Simulation summary

| compound | symmetry | system | experiment | functional | remark | volume [Å3/atom] |
|---|---|---|---|---|---|---|
| TiGeO4 | P2/c | - | - | DFT (r2SCAN) | - | 10 |
| rhombohedral CuAlSn2O6 | R3, #146 | at 16 gigapascals | - | rigid-ion Morse (force field) | - | 10 |
| cubic MnIrCoGe | F-43m, #216 | at 12 gigapascals | - | r²SCAN-L | - | 12 |
| monoclinic ZrTiO4 | C2, #5 | +1.5% (001) biaxial strain | - | MS-PBEl | - | 13 |
| tetragonal CaAgZnSi2 | I-4m2, #119 | +1.5% (001) biaxial strain | - | OFR2 | - | 18 |
| tetragonal Fe4Ga3Ge | P4/mmm, #123 | - | - | SevenNet-l3i5 (machine-learned potential) | - | 12 |
| YCuOTe | P4/nmm | - | - | DFT-PBEsol | - | 18 |
| Cd3Zn2STe4 | Imm2 | - | - | DFT (r2SCAN) | - | 30 |
| CaZrSiGeO7 | P1 | - | - | MACE-MPA-0 (machine-learned potential) | - | 13 |
| ZrGeO4 | I41/a | - | volume 10.41 Å³/atom (diffraction) | rigid-ion Morse (force field) | - | 11 |
| orthorhombic Ca2Cu2In | Immm, #71 | - | - | hybrid DFT (HSE06) | - | 23 |
| trigonal Al3NP2 | P3m1, #156 | -3% (0001) biaxial strain | - | DFT-PBEsol | - | 16 |
| cubic MgS | F-43m, #216 | - | MgS (Fm-3m): volume 17.61 Å³/atom (diffraction) | DFT-PBEsol | - | 23 |
| tetragonal Hf2Cu2Si2AsP | P4mm, #99 | - | - | LAK | - | 16 |
| trigonal Ti3SO5 | P31m, #157 | - | - | SevenNet-0+D3(BJ) (machine-learned potential) | - | 13 |
| 15R-ZnS | - | +3% (0001) biaxial strain | unstrained ZnS (15-layer polytype, R3m): volume 19.85 Å³/atom (diffraction) | PET-MAD-S 1.6 (machine-learned potential) | - | 20 |
| Cs2Ga2As2O | C2/m | - | - | DFT (r2SCAN) | - | 27 |
| tetragonal KCuO | I4/mmm, #139 | -1.5% (001) biaxial strain | unstrained KCuO (I4/mmm): volume 19.82 Å³/atom (diffraction) | SevenNet-l3i5 (machine-learned potential) | - | 20 |
| Mo2P3 | P-6m2 | +0.75% biaxial strain in the (0001) plane | - | HISS | - | 15 |
| ZrV2C2 | R-3m | - | - | OFR2 | - | 12 |
| tetragonal Ba2AgCuTe2F2 | P-4m2, #115 | - | - | SevenNet-l3i5 (machine-learned potential) | - | 25 |
| zinc-blende GaN | F-43m, #216 | at 8 gigapascals | GaN (P63mc) at ambient pressure: volume 11.52 Å³/atom (diffraction) | Tersoff (force field) | - | 11 |
| cubic Pt4AlGa3Ge4 | P-43m, #215 | ε_[001] = +2%, uniaxial | - | DFT (r2SCAN) | - | 18 |
| orthorhombic As2Te5 | Fdd2, #43 | - | - | DFT (r2SCAN) | doubtful: it relaxed to a cell whose proportions differ from the given one's by over 8% | 44 |
| rhombohedral Pb3CdSTe3 | R3m, #160 | - | - | PET-MAD-S 1.6 (machine-learned potential) | - | 31 |
| hexagonal AgCuAl2O4 | P-6m2, #187 | - | - | LDA+U | - | 10 |
| trigonal MgCd2S2Te | P3m1, #156 | at 3 gigapascals | - | AM05 | - | 26 |
| ringwoodite (Mg2SiO4) | - | -2.4% (001) biaxial strain | unstrained Mg2SiO4 (Fd-3m): volume 9.36 Å³/atom (diffraction) | rigid-ion Morse (force field) | - | 9 |
| monoclinic SiGe | P2_1, #4 | ε_[100] = -1%, uniaxial | - | DFT-PBEsol | - | 19 |
| hexagonal ZnHf4InC2 | P-6m2, #187 | - | - | SevenNet-0 (machine-learned potential) | - | 17 |
| monoclinic Bi2TeSe2 | C2/m, #12 | - | Bi2TeSe2 (R-3m): volume 29.43 Å³/atom (diffraction) | r²SCAN+D3(BJ) | - | 31 |
| BaPbI | R-3m | - | - | r²SCAN+rVV10 | - | 43 |